{"compound": "Ba2PtCuSb2", "space_group": "P-6m2", "method": "DFT (r2SCAN)", "cell volume per atom [Å^3/atom]": 29.6}
{"compound": "Mg2Y3Al", "space_group": "P-3m1", "method": "DFT-PBEsol", "cell volume per atom [Å^3/atom]": 25.0}
{"compound": "NbMo2Ru3", "space_group": "P-6m2", "method": "DFT-PBEsol", "cell volume per atom [Å^3/atom]": 14.6}
{"compound": "SmInTe2", "space_group": "R-3m", "method": "DFT-PBEsol", "cell volume per atom [Å^3/atom]": 32.5}
{"compound": "La2Ni2SnSiN2", "space_group": "P21/m", "system": "SL with (m, n) = (2, 2)", "method": "DFT (r2SCAN)", "cell volume per atom [Å^3/atom]": 16.8}
{"compound": "antiperovskite Ca3SnO", "space_group": "Pm-3m", "experiment": "volume = 22.59 Å³/atom (diffraction)", "method": "DFT (r2SCAN)", "cell volume per atom [Å^3/atom]": 22.5}
{"compound": "VGeO2", "space_group": "R-3m", "method": "PET-OMat-S (machine-learned potential)", "cell volume per atom [Å^3/atom]": 12.8}
{"compound": "Na2Sr2ZnHgBi2", "space_group": "P-4m2", "system": "SL with (m, n) = (2, 2)", "method": "DFT (r2SCAN)", "cell volume per atom [Å^3/atom]": 30.2}
{"compound": "Y6AsPTe4", "space_group": "P2/m", "system": "SL with (m, n) = (1, 1)", "method": "MACE-MPA-0 (machine-learned potential)", "cell volume per atom [Å^3/atom]": 27.3}
{"compound": "KNaNb2O6", "space_group": "P4mm", "system": "SL with (m, n) = (1, 1)", "method": "MACE-MPA-0 (machine-learned potential)", "cell volume per atom [Å^3/atom]": 13.4}
{"compound": "Sc3Ru2Co", "space_group": "P4/mmm", "method": "MACE-MPA-0 (machine-learned potential)", "cell volume per atom [Å^3/atom]": 16.2}
{"compound": "TaMnNi2", "space_group": "I4/mmm", "method": "DFT-PBEsol", "cell volume per atom [Å^3/atom]": 12.2}